DFT results

La1 N2 O1 Ta1 in Fmmm, input structure in space group C2/m by HSEsol (remark: doubtful: it includes the strain energy of another functional's geometry) -> energy relative to the Fmmm structure 0.030 meV/atom
stannite Cu2HgGeS4 by PET-OMat-S (machine-learned potential) -> volume 20 Å³/atom; vs measured: volume = 19.84 Å³/atom (diffraction)
BaSrAgP in F-43m by PET-MAD-S 1.6 (machine-learned potential) -> longitudinal speed of sound in a polycrystal 3.581 km/s, transverse speed of sound in a polycrystal 1.983 km/s, elastic Debye temperature 213.5 K
HfZr2VS8 in C222 by PBEsol -> density of states within about 0.4 eV of the Fermi level 0.377 states/eV per atom, spin polarisation near the Fermi level 68.63 %, largest spin moment on one atom 1.020 μB